DFT results

At the HSE06 hybrid DFT level, rhombohedral CdPbSSe in R3m, no. 160 (+0.8% biaxial strain in the (0001) plane) shows a calculated smallest direct gap of 1.376 eV.
According to HSE06@PBE, monoclinic CaCH₂O₃Cl in C2/m, no. 12 has a calculated band gap of 5.27 eV.
According to CHGNet 0.3.0+D3(BJ) (machine-learned potential), orthorhombic boron thiophosphate in I222, no. 23 (+3.6% biaxial strain in the (001) plane) (remark: doubtful: it relaxed to a cell whose proportions differ from the given one's by over 8%) has a volume of 20.3 Å³ per atom. Experiment gives unstrained BPS4 (I222) a volume of 22.15 Å³/atom (diffraction).
According to HSE06@PBE, trigonal silicon carbide in P3m1, no. 156 has a calculated smallest direct gap of 3.308 eV. As measured, SiC (cubic, F-43m) has a smallest direct gap of 6.0 eV (300 K).
According to SevenNet-l3i5 (machine-learned potential), LiRh in P-6m2 (-3% biaxial strain in the (0001) plane, other dimensions held) has an energy relative to the unstrained cell of 34.68 meV/atom and a mean in-plane stress, positive in tension of -15.24 GPa.
According to DFT (PBE), trigonal GeSi₃ in P3m1, no. 156 (-0.8% uniaxial strain along [0001]) has a mean transverse strain of 0.111 %.
At the DFT-LDA level, tetragonal In₂AlP₂As in I4̄m2, no. 119 shows a volume of 23.9 Å³ per atom.
At the DFT (PBEsol) level, NbP in I41md (+1.5% biaxial strain in the (001) plane) shows an energy relative to the unstrained cell of 7.823 meV/atom and a mean in-plane stress, positive in tension of 5.610 GPa.
At the DFT-LDA level, Na3MnCPO7 in P21/m (+1.6% uniaxial strain along [010]) shows a largest spin moment on one atom of 4.800 μB.
At the MACE-MPA-0 (machine-learned potential) level, Pb2TiSnO6 in I4mm (remark: without LO-TO splitting) shows a highest zone-center phonon frequency of 724 cm⁻¹.
According to DFT (PBE), monoclinic Hf₂WVO₈ in C2/m, no. 12 (-3% biaxial strain in the (001) plane) has a lattice constant a of 9.317 Å, a lattice constant b of 6.080 Å, a lattice constant c of 4.974 Å, a density of 8.482 g/cm³, a mean distance to the nearest neighbour of 1.994 Å and a shortest distance from W to its first shell of neighbours of 1.949 Å.
According to MACE-MPA-0 (machine-learned potential), ZrO2 in Pca21 (+1.2% uniaxial strain along [100]) has a volume of 11.9 Å³ per atom. Experimentally, unstrained ZrO2 (Pca21) has a volume of 11.28 Å³/atom (diffraction).
According to DFT (PBEsol), rhombohedral Li₂TaNbO₆ in R3, no. 146 (+1.5% biaxial strain in the (10-10) plane) has a lattice constant c of 14.40 Å, a density of 5.634 g/cm³, a mean distance to the nearest neighbour of 1.949 Å, a shortest distance from Ta to its first shell of neighbours of 1.906 Å, a longest distance from Ta to its first shell of neighbours of 2.106 Å and a strain normal to the (10-10) plane of -0.896 %.
At the DFT (PBEsol) level, double perovskite Rb₂NaInF₆ (remark: doubtful) shows a hole mass (harmonic mean over directions) of 3.553 m_e.
According to DFT (PBEsol), trigonal SnSi₇C₈ in P3m1, no. 156 (-3% uniaxial strain along [0001]) has a lattice constant a of 3.148 Å, a lattice constant c of 20.02 Å, a density of 3.977 g/cm³, a mean distance to the nearest neighbour of 1.865 Å, a shortest distance from Si to its first shell of neighbours of 1.819 Å and a longest distance from Si to its first shell of neighbours of 1.909 Å.
According to DFT (PBE), covellite CuS in P63/mmc has a lattice constant a of 3.809 Å, a lattice constant c of 16.50 Å, a density of 4.596 g/cm³, a mean distance to the nearest neighbour of 2.207 Å, a shortest distance from S to its first shell of neighbours of 2.111 Å and a longest distance from S to its first shell of neighbours of 2.360 Å. In experiments on it, a = 3.792, c = 16.34 Å (covellite) and the density is 4.6 g/cm³ (covellite).
According to HSE03, Ti3SiO8 in P2/m (-3.6% biaxial strain in the (001) plane, other dimensions held) has a calculated band gap of 2.99 eV.
According to DFT (PBEsol), SnV3Ge4 in P-43m (on the lattice of SnSi3Ge4) has a density of states within about 0.2 eV of the Fermi level of 1.050 states/eV per atom, a spin polarisation near the Fermi level of 81.20 % and a largest spin moment on one atom of 0.909 μB.
At the PET-OMat-S (machine-learned potential) level, monoclinic TiPt₇Si₅Ge₃ in Pm, no. 6 shows a volume of 16.0 Å³ per atom.
At the DFT (PBEsol) level, trigonal CoPtNi₄Cu₂ in P3m1, no. 156 (at 7.5 GPa) shows a volume of 11.1 Å³ per atom.
At the DFT (PBEsol) level, hexagonal HfVN₂ in P6̄m2, no. 187 (+2.4% biaxial strain in the (0001) plane, other dimensions held) (remark: without LO-TO splitting) shows a highest zone-center phonon frequency of 633 cm⁻¹.
At the DFT-LDA level, InTe in P63/mmc shows a longitudinal speed of sound in a polycrystal of 3.482 km/s, a transverse speed of sound in a polycrystal of 1.905 km/s and an elastic Debye temperature of 205.2 K. In experiments on InTe (I4/mcm), the Debye temperature is 169 K (single crystal, calorimetric, T^3 term of the specific heat).
At the DFT (PBE) level, tetragonal Fe₄Ni in I4/mmm, no. 139 shows a lattice constant a of 2.456 Å, a lattice constant c of 19.14 Å, a density of 8.114 g/cm³ and a mean distance to the nearest neighbour of 2.456 Å.
According to DFT (PBE), trigonal In₂GaAs₂Sb in P3̄m1, no. 164 (-0.8% biaxial strain in the (0001) plane) has a volume of 23.9 Å³ per atom.
According to DFT (PBE), tetragonal MgZnO₂ in P4/mmm, no. 123 (+2% biaxial strain in the (001) plane) has an energy relative to the unstrained cell of 5.502 meV/atom and a mean in-plane stress, positive in tension of 4.422 GPa.
According to PBE+D3(BJ), orthorhombic AuCuSn₈ in C222, no. 21 (-0.5% uniaxial strain along [010]) has a density of states within about 0.2 eV of the Fermi level of 0.430 states/eV per atom, an energy relative to the unstrained cell of 0.146 meV/atom and a uniaxial stress, positive in tension of -0.219 GPa.
At the DFT (PBE) level, cubic In₂Cu in Fm3̄m, no. 225 shows a lowest optical phonon at the zone centre (negative if imaginary) of 118.5 cm⁻¹.
According to PBE+U, hexagonal Sr₄Gd₃Cu₃ in P6₃mc, no. 186 has a lattice constant a of 10.54 Å and a lattice constant c of 6.825 Å.
According to DFT (PBEsol), cubic perovskite cesium lead bromide has a density of 4.736 g/cm³, a mean distance to the nearest neighbour of 3.184 Å, a lattice constant a of 5.880 Å and a mean distance from the Br site to its 2 nearest neighbours of 2.940 Å. Experiment gives CsPbBr3 (Pm-3m) a = 5.874 Å (cubic perovskite). Experiment gives CsPbBr3 (orthorhombic, Pnma) a density of 4.87 g/cm³ (300 K).
At the PBE+D3(BJ) level, WMoSe2Te2 in P21/m (+0.8% biaxial strain in the (001) plane) shows a lattice constant a of 6.142 Å, a lattice constant b of 3.390 Å, a lattice constant c of 13.31 Å, a density of 8.363 g/cm³, a mean distance to the nearest neighbour of 2.627 Å and a shortest distance from Se to its first shell of neighbours of 2.519 Å.
According to DFT-LDA, AlB2-type ScB2 in P6/mmm (at 3 GPa) has a volume of 9.4 Å³ per atom. In experiments on ScB2 (P6/mmm) at ambient pressure, the volume is 10.08 Å³/atom (diffraction).
According to DFT (PBEsol), LuGaO3 in I4/mcm has a mean electron effective mass of 0.33 electron masses.